Computed values

When Co1 Hf3 Nb2 Sb2 Ti1 (space group Amm2) is calculated with r²SCAN, the density is 10.35 g/cm³, the mean distance to the nearest neighbour is 2.719 Å, the lattice constant a is 3.479 Å, the lattice constant b is 13.08 Å, the lattice constant c is 7.552 Å and the mean distance from Ti to its 13 nearest neighbours is 3.120 Å.
In experiments on CsPbI3 (Pnma), the formation enthalpy is -538.9 kJ/mol, or -1.117 eV/atom (solution calorimetry in DMSO). When γ-cesium lead iodide is calculated with LAK (remark: doubtful: it includes the strain energy of another functional's geometry), the formation energy is -1.40 eV/atom.
When Fe substituting for Co (Fe_Co) in cobalt(II) telluride (space group P4/nmm) (1 in every 16 substituted) is calculated with r²SCAN (remark: doubtful: it includes the strain energy of another functional's geometry), the substitution energy is -1.16 eV.
We ran r²SCAN on a sheet of Ni5GeS2 (space group I4/mmm) (1 layer) and found that its work function is 5.28 eV.
We ran r²SCAN+D3(BJ)-ATM on As3 B5 P1 Sb1(11-20) surface (space group R3m) (thickness t = 6.8 Å) and found that its calculated smallest direct gap is 0.994 eV.
We ran DFT-LDA on Ag substituting for Au (Ag_Au) in Au1 P1 Sr1 (space group P-6m2) (12.5% Ag substitution) and found that its density of states within about 0.4 eV of the Fermi level is 0.223 states/eV per atom.
When Cr1 Na1 Se2(11-20) surface (space group R3m) (thickness t = 7.4 Å) is calculated with DFT-LDA, the work function is 4.31 eV.
When As substituting for Se (As_Se) (next to 1 Cd, 1 Mg and 2 Zn) in ordered Mg0.25Cd0.25Zn0.5Se (space group Cm) (1 in every 16 substituted) is calculated with MACE-MPA-0 (machine-learned potential), the substitution energy is 1.51 eV.
We ran WC on a neutral native Ca interstitial (Ca_i) in Au4 Ca3 La1 (space group Im-3m) (32-atom host supercell, chemical potentials taken from the elemental phases) (remark: doubtful: it includes the strain energy of another functional's geometry) and found that its formation energy is 2.25 eV.
When neutral antisite Ta on the Hf sublattice (Ta_Hf) (next to 2 Se and 4 Te) in Hf2 Se3 Ta1 Te3 (space group Cm) (27-atom host supercell, chemical potentials taken from the elemental phases) is calculated with PET-OMat-S (machine-learned potential) (remark: doubtful: it includes the strain energy of another functional's geometry), the formation energy is 1.61 eV.
When the (11-20) surface of Ni3N (space group P6322) (11.4 Å film) is calculated with GAM, the work function is 4.40 eV.
When Sc5Pt4Sn (space group P4/mmm) is calculated with r²SCAN, the density of states within about 0.4 eV of the Fermi level is 0.606 states/eV per atom.
We ran r²SCAN on Gd1 Se2 Tl1 (space group R-3m) (remark: doubtful: it includes the strain energy of another functional's geometry) and found that its formation energy is -1.57 eV/atom.
When P1 S2 Y3 (space group P-3m1) is calculated with BEEF-vdW, the density of states within about 0.2 eV of the Fermi level is 0.384 states/eV per atom.
When Br1 Cl1 Cu1 O2 Sr2 (space group I4mm) is calculated with MACE-MPA-0 (machine-learned potential), the elastic constant C44 is 21.12 GPa, the Poisson's ratio (Hill average) is 0.255, the longitudinal speed of sound in a polycrystal is 4.339 km/s, the transverse speed of sound in a polycrystal is 2.489 km/s and the elastic Debye temperature is 303.9 K.
We ran r²SCAN on In substituting for Mg in NiAs-type MgTe (space group P63/mmc) (1 in 24) and found that its lattice constant a is 4.216 Å, its lattice constant c is 6.899 Å, its mean distance from the doped site to its 6 nearest neighbours is 3.058 Å and its change in volume per atom is 0.865 %.